Calculated properties

CuMo₃ (Pm-3m) / PBEsol / elastic stiffness constant C44: 155.9 GPa / Poisson's ratio from the Hill-averaged bulk and shear moduli: 0.350
zinc-blende aluminum monophosphide, at 4 GPa / PBEsol / elastic stiffness constant C44: 60.46 GPa / Poisson's ratio from the Hill-averaged bulk and shear moduli: 0.307 / polycrystalline longitudinal elastic wave velocity vl: 8.161 km s⁻¹ / polycrystalline transverse sound velocity: 4.305 km s⁻¹ / ΘD (elastic): 531.6 K [experimental value: AlP (F-43m) at ambient pressure: Debye temperature 687 K (300 K)]
graphite (carbon) (P6₃/mmc), +2.4% biaxial strain in the (0001) plane / rev-vdW-DF2 / elastic stiffness constant C44: 18.32 GPa / E(ε) − E(0): 35.30 meV atom⁻¹ / avg. in-plane stress (+ = tension): 26.56 GPa / Poisson's ratio from the Hill-averaged bulk and shear moduli: 0.144 [experimental value: unstrained C (P63/mmc): C44 4.95 GPa (single crystal, 300 K); unstrained C (graphite, P63/mmc): Poisson's ratio 0.31 (polycrystal, 298 K, isotropic graphite, extrapolated to zero porosity)]
B2 cobalt monoaluminide (Pm-3m) / PBEsol / elastic stiffness constant C44: 152.7 GPa / orientationally averaged unscreened plasma frequency: 4.019 eV / product of resistivity and electron mean free path, averaged over directions: 17.18 10⁻¹⁶ Ω m² / Poisson's ratio from the Hill-averaged bulk and shear moduli: 0.246 / polycrystalline longitudinal elastic wave velocity vl: 7.456 km s⁻¹ / polycrystalline transverse sound velocity: 4.329 km s⁻¹
mercury(II) sulfide (P6₃mc) / PET-OMAD-S (machine-learned potential) / elastic stiffness constant C44: 11.39 GPa / Poisson's ratio from the Hill-averaged bulk and shear moduli: 0.394 / polycrystalline longitudinal elastic wave velocity vl: 3.168 km s⁻¹ / polycrystalline transverse sound velocity: 1.324 km s⁻¹ / ΘD (elastic): 151.9 K [experimental value: HgS (cinnabar, P3121): longitudinal speed of sound 2.4 km/s, transverse speed of sound 1.27 km/s; HgS (phase not stated): Debye temperature 152 K (calorimetric, extrapolated to 0 K)]
HfTiN2 (P4/nmm) / PET-MAD-S 1.6 (machine-learned potential) / elastic stiffness constant C44: 102.8 GPa / Poisson's ratio from the Hill-averaged bulk and shear moduli: 0.247 / polycrystalline longitudinal elastic wave velocity vl: 6.485 km s⁻¹ / polycrystalline transverse sound velocity: 3.760 km s⁻¹ / ΘD (elastic): 563.0 K
face-centered cubic iridium / r2SCAN / elastic stiffness constant C44: 280.4 GPa / orientationally averaged unscreened plasma frequency: 10.79 eV / product of resistivity and electron mean free path, averaged over directions: 3.729 10⁻¹⁶ Ω m² / Poisson's ratio from the Hill-averaged bulk and shear moduli: 0.235 / polycrystalline longitudinal elastic wave velocity vl: 5.588 km s⁻¹ / polycrystalline transverse sound velocity: 3.289 km s⁻¹ [experimental value: C44 256 GPa (fcc, 298 K), Poisson's ratio 0.26, longitudinal speed of sound 5380 m/s, or 5.38 km/s (fcc, 293 K), transverse speed of sound 3050 m/s (fcc); Ir (Fm-3m): product of resistivity and mean free path 3.8 10⁻¹⁶ Ω m² (film, 295 K, by Fuchs' model, Fuchs-Sondheimer fit of resistivity against thickness)]
cubic gallium monophosphide, at 0.5 GPa / PBEsol / elastic stiffness constant C44: 67.90 GPa / Poisson's ratio from the Hill-averaged bulk and shear moduli: 0.248 / polycrystalline longitudinal elastic wave velocity vl: 6.160 km s⁻¹ / polycrystalline transverse sound velocity: 3.568 km s⁻¹ / ΘD (elastic): 434.6 K [experimental value: GaP (F-43m) at ambient pressure: C44 70.33 GPa (single crystal, 300 K), Poisson's ratio 0.244 (isotropic average of measured elastic constants), longitudinal speed of sound 6.32 km/s (298 K), transverse speed of sound 3.75 km/s, Debye temperature 446 K (300 K)]
InScYN₃ (P3m1) / PET-OMAD-S (machine-learned potential) / elastic stiffness constant C44: 80.83 GPa / Poisson's ratio from the Hill-averaged bulk and shear moduli: 0.266 / polycrystalline longitudinal elastic wave velocity vl: 6.954 km s⁻¹ / polycrystalline transverse sound velocity: 3.927 km s⁻¹ / ΘD (elastic): 558.4 K
zinc-blende AlAs (F-43m) / PBEsol / elastic stiffness constant C44: 51.33 GPa / Poisson's ratio from the Hill-averaged bulk and shear moduli: 0.269 / theoretical Vickers hardness (Hv, empirical model): 5.978 GPa / polycrystalline longitudinal elastic wave velocity vl: 5.819 km s⁻¹ / polycrystalline transverse sound velocity: 3.273 km s⁻¹ / ΘD (elastic): 381.8 K [experimental value: C44 59 GPa, Poisson's ratio 0.3 (zincblende), microindentation hardness 5 GPa (sphalerite, 50 g load), longitudinal speed of sound 5.7 km/s (approximate, derived from GaAs/AlAs superlattice line frequencies with elastic model, along growth axis, Raman folded acoustic phonons), Debye temperature 417 K (sphalerite)]
AlB2-type tantalum diboride / PET-OMAD-S (machine-learned potential) / elastic stiffness constant C44: 222.1 GPa / highest phonon frequency at q = 0 for the cell used in the calculation: 787.3 1/cm / Poisson's ratio from the Hill-averaged bulk and shear moduli: 0.223 / polycrystalline longitudinal elastic wave velocity vl: 6.413 km s⁻¹ / polycrystalline transverse sound velocity: 3.828 km s⁻¹ / ΘD (elastic): 605.6 K [experimental value: Debye temperature 452 K (calorimetric, low temperature, acoustic modes only convention, low-temperature heat capacity)]
Al₃TiCo (P3m1) / PET-OMat-S (machine-learned potential) / elastic stiffness constant C44: 60.68 GPa / Poisson's ratio from the Hill-averaged bulk and shear moduli: 0.292 / polycrystalline longitudinal elastic wave velocity vl: 6.763 km s⁻¹ / polycrystalline transverse sound velocity: 3.668 km s⁻¹ / ΘD (elastic): 484.8 K